tetragonal dimanganese boride by B3LYP → volume 11 Å³ per atom [lab value: volume 9.29 Å³/atom (diffraction)]
cubic Ca₄Al₆WO₁₆ (I4̄3m) by r²SCAN+D4 → volume 15 Å³ per atom [lab value: volume 14.85 Å³/atom (diffraction)]
tetragonal europium vanadate (I4₁/amd) by r²SCAN → volume 14 Å³ per atom
Ru2Si3 (Pbcn) by MS2 → volume 14 Å³ per atom [lab value: volume 13.45 Å³/atom (diffraction)]
monoclinic Ba₃Sr₂Ti₅O₁₅ (C2/m) by AM05 → volume 12 Å³ per atom
trigonal CaMg₂Bi₂ (P3̄m1) by GGA-PBE → volume 31 Å³ per atom [lab value: volume 29.76 Å³/atom (diffraction)]
gillespite (BaFeSi₄O₁₀) by MS2 → volume 14 Å³ per atom [lab value: volume 14.19 Å³/atom (diffraction)]
rock salt calcium telluride by GGA-PBEsol → volume 31 Å³ per atom [lab value: volume 31.93 Å³/atom (diffraction)]
tetragonal Rb₂Cu₂TiS₄ (P4₂/mcm) by rVV10 → volume 23 Å³ per atom [lab value: volume 22.95 Å³/atom (153 K, diffraction)]
otavite (cadmium carbonate) by PET-OMat (a learned potential that was trained on PBE), at its own relaxed structure and not DFT's → volume 12 Å³ per atom [lab value: volume 11.39 Å³/atom (diffraction)]
CuAl2-type Zr₂Ni by GGA-PBEsol → volume 18 Å³ per atom [lab value: volume 18.47 Å³/atom (diffraction)]
hexagonal Hf₅Sn₃ (P6₃/mcm) by HSEsol → volume 21 Å³ per atom [lab value: volume 21.79 Å³/atom (diffraction)]